DFT results

Task: estimate the r2SCAN+D3(BJ) result for BF2 (No. 14) (2 GPa) (remark: without LO-TO splitting).
Answer: maximum zone-center phonon frequency (no LO-TO splitting) 1430 cm⁻¹

Task: estimate the SevenNet-l3i5 (machine-learned potential) result for RhInO4 (P21/c) (remark: without LO-TO splitting).
Answer: maximum zone-center phonon frequency (no LO-TO splitting) 621 cm⁻¹

Q: What does r²SCAN give for SrNiAuCd (No. 160) (lattice parameters set to SrNiAuZn values) (remark: without LO-TO splitting)?
A: The maximum zone-center phonon frequency (no LO-TO splitting) is 243 cm⁻¹.

Q: What does GGA-PBEsol give for MgLu2O4 (No. 74) (remark: without LO-TO splitting)?
A: The maximum zone-center phonon frequency (no LO-TO splitting) is 669 cm⁻¹.

Q: What does HSE give for Zn4S3Te (No. 160) (uniaxial strain ∥ [0001]: -4.5%) (remark: without LO-TO splitting)?
A: The maximum zone-center phonon frequency (no LO-TO splitting) is 350 cm⁻¹.

Q: What does PET-OMat-S (machine-learned potential) give for Ti2Pd2GeSi (No. 160) (remark: without LO-TO splitting)?
A: The maximum zone-center phonon frequency (no LO-TO splitting) is 308 cm⁻¹.

Q: What does r²SCAN give for zinc-blende magnesium selenide (No. 216) (ε_biax = -1.2% in the (001) plane) (remark: without LO-TO splitting)?
A: The maximum zone-center phonon frequency (no LO-TO splitting) is 281 cm⁻¹.

Q: What does LDA give for B20 RuGe (No. 198) (remark: without LO-TO splitting)?
A: The maximum zone-center phonon frequency (no LO-TO splitting) is 306 cm⁻¹.

Task: estimate the GGA-PBEsol result for TiRuNiAl (F-43m) (on the lattice of HfRuNiAl) (remark: without LO-TO splitting).
Answer: maximum zone-center phonon frequency (no LO-TO splitting) 274 cm⁻¹

Task: estimate the r2SCAN+D3(BJ) result for ZrMoS4 (No. 59) (uniaxial strain ∥ [100]: +3.6%) (remark: without LO-TO splitting).
Answer: maximum zone-center phonon frequency (no LO-TO splitting) 384 cm⁻¹

Q: What does GGA-PBEsol give for NbO (Pm-3m) (+1% uniaxial strain along [111], other dimensions held) (remark: without LO-TO splitting)?
A: The maximum zone-center phonon frequency (no LO-TO splitting) is 494 cm⁻¹.

Task: estimate the r²SCAN result for aluminum nitride (No. 194) (remark: without LO-TO splitting).
Answer: maximum zone-center phonon frequency (no LO-TO splitting) 806 cm⁻¹
Measurements on AlN (F-43m) find a highest zone-centre phonon of 646 cm⁻¹ (film, infrared spectroscopic ellipsometry).

Task: estimate the PET-MAD-S 1.6+D3(BJ) (machine-learned potential) result for FrGaO2 (No. 122) (remark: without LO-TO splitting).
Answer: maximum zone-center phonon frequency (no LO-TO splitting) 822 cm⁻¹

Task: estimate the HISS result for Eu2Cu2SiGe (No. 187) (remark: doubtful: it relaxed to a cell whose proportions differ from the given one's by over 8%; without LO-TO splitting).
Answer: maximum zone-center phonon frequency (no LO-TO splitting) 285 cm⁻¹

Task: estimate the HISS result for Sn2CSi5 (No. 111) (remark: without LO-TO splitting).
Answer: maximum zone-center phonon frequency (no LO-TO splitting) 595 cm⁻¹

Q: What does PET-OMAD-S (machine-learned potential) give for CsCdP (No. 194) (remark: without LO-TO splitting)?
A: The maximum zone-center phonon frequency (no LO-TO splitting) is 265 cm⁻¹.

Task: estimate the GGA-PBEsol result for Cd4MgZnSe5Te (Cm) (-3% biaxial strain in the (001) plane, other dimensions held) (remark: without LO-TO splitting).
Answer: maximum zone-center phonon frequency (no LO-TO splitting) 324 cm⁻¹

Q: What does PET-OMat-S (machine-learned potential) give for Sc2TiMnAu8 (I4/mmm) (remark: without LO-TO splitting)?
A: The maximum zone-center phonon frequency (no LO-TO splitting) is 240 cm⁻¹.

Q: What does PET-OMat-S (machine-learned potential) give for RhPd5 (No. 123) (biaxially strained by -3% in the (100) plane, cell otherwise fixed) (remark: without LO-TO splitting)?
A: The maximum zone-center phonon frequency (no LO-TO splitting) is 250 cm⁻¹.

Task: estimate the r²SCAN result for cubic cadmium sulphide (No. 216) (remark: without LO-TO splitting).
Answer: maximum zone-center phonon frequency (no LO-TO splitting) 230 cm⁻¹
Experiment gives CdS (F-43m) a highest zone-centre phonon of 246 cm⁻¹ (film, 4.1 nm, 100 K, in situ resonant Raman).

Q: What does GGA-PBEsol give for Sc3TiIn4 (No. 139) (lattice parameters set to LuSc3In4 values) (remark: without LO-TO splitting)?
A: The maximum zone-center phonon frequency (no LO-TO splitting) is 230 cm⁻¹.

Q: What does r²SCAN give for Na2PdO2 (R-3m) (remark: without LO-TO splitting)?
A: The maximum zone-center phonon frequency (no LO-TO splitting) is 385 cm⁻¹.

Task: estimate the GGA-PBEsol result for chalcopyrite magnesium germanium phosphide (ε_biax = -1% in the (100) plane) (remark: without LO-TO splitting).
Answer: maximum zone-center phonon frequency (no LO-TO splitting) 385 cm⁻¹

Task: estimate the HSE result for HfCo2B2 (I4/mmm) (remark: without LO-TO splitting).
Answer: maximum zone-center phonon frequency (no LO-TO splitting) 589 cm⁻¹